InAl$_{2}$Sb$_{3}$(11$\bar{2}$0) surface (P3m1), 6.6 Å slab
functional: DFT-LDA
remark: doubtful: the gap is so narrow that the bands may be crossed or inverted
calculated bandgap energy: 0.03 eV

Ga2PSb (P-4m2), Ge substituting for P, 1 in 8
functional: GGA-PBE
calculated energy separation between the highest filled and lowest empty states: 0.000 eV

GeH, two-dimensional (2D) nanosheet
functional: rev-vdW-DF2
calculated largest energy gap near the Fermi level: 1.204 eV
calculated energy separation between the highest filled and lowest empty states: 1.204 eV

chalcopyrite AgGaS$_{2}$(110) surface, 8.0 Å slab
functional: DFT-LDA
E$_{vac}$ − E$_{VBM}$: 6.16 eV

ordered Si$_{0.5}$Ge$_{2.5}$N$_{4}$ (Pm), neutral antisite Si on the Ge sublattice (site 2 of 5), 28-atom supercell
functional: r²SCAN
calculated largest energy gap near the Fermi level: 3.074 eV
calculated energy separation between the highest filled and lowest empty states: 3.074 eV

Li$_{4}$ZrPbO$_{6}$ (C2)
functional: MACE-MPA-0 (machine-learned potential)
bulk modulus B: 86 GPa

CuAl$_{2}$SiN$_{4}$ (P$\bar{6}$m2), Li atom occupying a Cu lattice site, 1 out of 4
functional: GGA-PBEsol
average DOS within approximately ±0.4 eV of the Fermi level: 0.191 states/eV per atom

NbOI$_{2}$ (C2), two-dimensional (2D) nanosheet, number of layers: 1
functional: optB86b-vdW
calculated minimum direct band gap: 0.937 eV

Sn2PtS4Se2 (P3m1), Bi substituting for Se (next to 3 Pt), 1 in 8
functional: PBE+D3(BJ)
a-axis lattice constant: 3.727 Å
c lattice constant: 16.38 Å
mean distance between the dopant and its 3 nearest neighbours: 2.753 Å
relative change in volume per atom: 0.754 %

V$_{3}$Si (P4$_{2}$/mmc), (001) biaxial strain, ε$_{∥}$ = +1.5%
functional: r²SCAN
remark: doubtful
average DOS within approximately ±0.4 eV of the Fermi level: 1.074 states/eV per atom

IrRu (R$\bar{3}$m), Fe atom occupying a Ru lattice site, 1 out of 16
functional: GGA-PBEsol
average DOS within approximately ±0.4 eV of the Fermi level: 0.949 states/eV per atom
spin polarization around the Fermi energy: 0.24 %
total magnetic moment per cell: 1.907 μB
largest atomic spin magnetic moment: 2.093 μB

WC-type NbN (P$\bar{6}$m2), neutral C interstitial defect, 36-atom supercell
functional: GGA-PBEsol
average DOS within approximately ±0.4 eV of the Fermi level: 0.161 states/eV per atom

PtNiGeSi (Pmn2$_{1}$)
functional: DFT-LDA
remark: doubtful: it includes the strain energy of another functional's geometry
E$_{f}$: -0.50 eV atom⁻¹

ordered Ge$_{0.5}$Si$_{0.5}$C(110) surface (I$\bar{4}$2d), H-capped slab of thickness 11.1 Å
functional: r²SCAN
E$_{vac}$ − E$_{VBM}$: 4.97 eV

ScYAlN$_{3}$(11$\bar{2}$0) surface (P3m1), 7.9 Å slab
functional: GGA-PBE
calculated bandgap energy: 0.71 eV

TaSbO$_{5}$ (Amm2), vanadium atom occupying a Sb lattice site, 1 out of 4
functional: GGA-PBE
remark: doubtful
substitutional energy: -3.21 eV

InBNSb(11$\bar{2}$0) surface (P3m1), 5.4 Å slab
functional: rev-vdW-DF2
work function Φ: 4.69 eV

Cs$_{2}$SnI$_{6}$ double perovskite
functional: GGA-PBEsol
V/N: 42.9 Å³/atom
expt.: volume 43.67 Å³/atom (293 K, diffraction)

GeS$_{2}$ (P4$_{2}$/nmc), two-dimensional (2D) nanosheet, number of layers: 1
functional: PET-OMat-S+D3(BJ) (machine-learned potential)
cleavage energy: 0.32 J/m^2

natisite-type Li$_{2}$TiGeO$_{5}$, Al atom occupying a Ge lattice site, 1 out of 4
functional: GGA-PBEsol
a-axis lattice constant: 6.596 Å
c lattice constant: 4.450 Å
mean distance between the dopant and its 4 nearest neighbours: 1.764 Å
relative change in volume per atom: 0.320 %

SrAlGe(11$\bar{2}$0) surface (P$\bar{6}$m2), 12.9 Å slab
functional: r²SCAN
surface energy γ: 0.84 J/m^2

HfZr3O8 (Amm2)
functional: GGA-PBE
m$_{e}$*: 0.81 mₑ

BN, two-dimensional (2D) nanosheet
functional: GGA-PBEsol
a-axis lattice constant: 2.504 Å
z$_{max}$ − z$_{min}$ of the atomic positions: 0.000 Å

Zn$_{3}$S$_{2}$Se (P3m1), In atom occupying a Zn lattice site (site 6 of 6), 1 out of 18
functional: r²SCAN
remark: doubtful: the moment doesn't fit the electron count, so bands are partly filled on this k-mesh
total magnetic moment per cell: 0.876 μB
largest atomic spin magnetic moment: 0.219 μB